Calculated properties

## AgCd (Pm-3m)
PBEsol results
volume: 17.8 A^3/atom
lab value: volume = 18.46 Å³/atom (diffraction)

## Cs2LiGdCl6 elpasolite
PBE+U results
net spin moment: 0.70 μB per atom

## ZrNbFe4 (F-43m, #216)
PBE results
volume: 13.8 A^3/atom

## Mn2P2S3Se3 (Cm), -1.5% biaxial strain in the (001) plane
rev-vdW-DF2 results
net spin moment: 0.00 μB per atom

## Ga5AlN6 (R3), -2.4% biaxial strain in the (0001) plane
PBEsol results
hole effective mass mh* harmonically averaged over directions: 0.523 m0
strain energy Es: 18.66 meV per atom
direction-averaged in-plane stress σip (positive for tension): -11.36 GPa

## KLaZr2O6 (I-42m, #121), biaxially strained by +1.2% in the (001) plane
SevenNet-l3i5 (machine-learned potential) results
volume: 14.6 A^3/atom

## SnPdSe4 (P2/m, #10)
rev-vdW-DF2 results
calculated band-gap energy: 0.00 eV

## KTi2TaO6 (P4mm), at 15 GPa
PBE results
remark: not the ground state
net spin moment: 0.15 μB per atom

## CaCl2-type VO2 (Pnnm)
MACE-MPA-0 (machine-learned potential) results
volume: 10.3 A^3/atom
lab value: VO2 (P21/c): volume = 9.84 Å³/atom (diffraction)

## CsGeI2Br (P4/mmm)
PET-MAD-S 1.6 (machine-learned potential) results
bulk modulus B: 21 GPa

## WMoN2 (P3m1), +2.25% uniaxial strain along [0001]
r2SCAN results
calculated band-gap energy: 0.00 eV

## TaWS2Se2 (P-6m2)
r2SCAN results
DOS near EF (about ±0.2 eV): 0.414 states/eV per atom

## Pb2ZrSnO6 (I4mm, #107), ε_biax = +1% in the (001) plane, all other strains zero
PBE results
strain energy Es: 2.319 meV per atom
direction-averaged in-plane stress σip (positive for tension): 2.884 GPa

## ZnTiCO (R3m, #160), ε_biax = +1.5% in the (10-10) plane, all other strains zero
PBE results
strain energy Es: 3.539 meV per atom
direction-averaged in-plane stress σip (positive for tension): 2.834 GPa

## ordered Ge0.5Si0.5O2 (C2/m, #12), 6 GPa
vdW-DF-cx results
hole effective mass mh* harmonically averaged over directions: 1.256 m0

## quartz (silica) (P3221, #154)
GW (G0W0@PBEsol) results
calculated direct gap Eg,dir: 9.181 eV
lab value: SiO2 (P42/mnm): optical gap = 8.75 eV (single crystal, 290 K, optical absorption threshold)